First-principles data

compound; symmetry; case; functional; result; measured
Pt5MgP; P4/mmm; (113) face; r2SCAN meta-GGA; E_surf 1.66 J/m^2; -
Ti3GeO8; P-43m; -; Boltzmann equation in r2SCAN; "relative coherence contribution to the lattice thermal conductivity at room temperature (BTE, r2SCAN) 29.57 %; ratio of κ_L in the most conductive direction to that in the least conductive at room temperature (Boltzmann transport, r²SCAN) 1.00; lattice thermal conductivity along the least conductive direction at room temperature (r2SCAN) 3.35 W/m·K; average phonon broadening relative to mode frequency at room temperature from the BTE with the r2SCAN functional 5.36 %; directionally averaged lattice thermal conductivity κ_L at room temperature from the r2SCAN phonon BTE 3.35 W/m·K"; -
SnMg2GeN4; Pmn2_1; (110) face; r2SCAN meta-GGA; E_surf 1.70 J/m^2; -
NaTl5Pb5; Cm; -; r2SCAN meta-GGA; "ρ 10.42 g/cm^3; E_hull (compound itself excluded from the hull) 16 meV per atom; crystal binding energy relative to isolated atoms 2.38 eV atom⁻¹; electronic DOS g(E_F) 0.42 per eV per atom"; -
chalcopyrite InAgTe2; -; -; HSE06 hybrid DFT; HSE06 minimum same-k energy spacing from the lowest conduction band to the next near the conduction band minimum (up to 5 eV) 1.64 eV; -
In4IrLa; Cmcm; -; r2SCAN+rVV10; atomic volume 23.5 A^3/atom; -
Ga4Y4O11; P1; -; r2SCAN meta-GGA; lattice contribution to the thermal conductivity at room temperature, maximized over direction (Boltzmann equation, r2SCAN functional) 3.49 W/m·K; -
Mo2MnB2; P4/mbm; -; r2SCAN+DMFT at 600 K with a fixed double counting; "visible light transmittance of a 10 nm metal film (DMFT) 18 %; band gap in the paramagnetic state (DMFT optics) 0.0 eV; DMFT optical spectral weight below 0.5 eV relative to band theory 63 %; α(5000 nm) from DMFT 32.1 per μm; DMFT-calculated reflectivity R at λ = 5000 nm 86 %; solar absorptance α_s of a planar surface (DMFT) 38.6 %"; -
Cu2CaO4; I4_1/a; -; r2SCAN+U; atomic volume 10.9 A^3/atom; -
AgZnInSe3; I-42d; temperature: 300; Boltzmann equation in r2SCAN+rVV10; "directionally averaged lattice thermal conductivity κ_L at room temperature from the r2SCAN phonon BTE 1.03 W/m·K; r2SCAN BTE phonon thermal conductivity κ_ph in the direction of poorest heat conduction at room temperature 0.94 W/m·K; ratio of κ_L in the most conductive direction to that in the least conductive at room temperature (Boltzmann transport, r²SCAN) 1.13; r2SCAN+vdW average phonon linewidth-to-frequency ratio at room temperature 3.9 %; wave-like tunneling fraction of the lattice thermal conductivity at room temperature from r2SCAN with van der Waals corrections 17.76 %"; -
TaZrSb; Pnma; -; r2SCAN meta-GGA; compression modulus 149 GPa; -
Tb2SrSe4; Pnma; -; r2SCAN meta-GGA; "shear elastic modulus 28 GPa; Young's modulus 72 GPa"; -
Pr2Zn3Ge6; Cmcm; -; DFT (PBEsol); energy to promote an f electron to empty band states (Hubbard-I limit) 4.0 eV; -
BiLaCaSrO6; Pc; -; r2SCAN meta-GGA; compression modulus 119 GPa; -
BeHg2Te3; Cmc2_1; -; r2SCANh; atomic volume 30.1 A^3/atom; -
CdSn2As2; I41/amd; -; r2SCAN+rVV10, from the optical spectrum; ω_p,intra 1.77 eV; -
AlInCu2Te4; I-4; -; r2SCAN+rVV10; "ρ 5.69 g/cm^3; E_hull (compound itself excluded from the hull) 2 meV per atom; crystal binding energy relative to isolated atoms 3.43 eV atom⁻¹"; -
Cu9Ni2Y3; Immm; -; r2SCAN meta-GGA; "shear elastic modulus 40 GPa; Young's modulus 108 GPa"; -
ordered Mg0.5Zn0.5O; Pmc2_1; -; HSE06 hybrid DFT; calculated minimum direct band gap 3.86 eV; Mg0.5Zn0.5O (alloy, P63mc): band gap 4.5 eV (film)
NiTaP2; Pnma; (210) face, spin-restricted; r2SCAN meta-GGA; E_surf 1.64 J/m^2; -
Ag2PdO2; Immm; -; strained cells' stresses (r2SCAN); P-wave modulus M as provided to AMSET 133 GPa; -
YSr2O3; Immm; -; r2SCAN meta-GGA; ΔH_f -2.96 eV atom⁻¹; -
SnPd3Mg; C2/c; (110) face; r2SCAN meta-GGA; WF 4.39 eV; -
SnBeAg2Te4; I-4; -; HSE06 hybrid DFT; "calculated minimum direct band gap 1.19 eV; calculated energy gap including spin-orbit interaction 0.88 eV"; -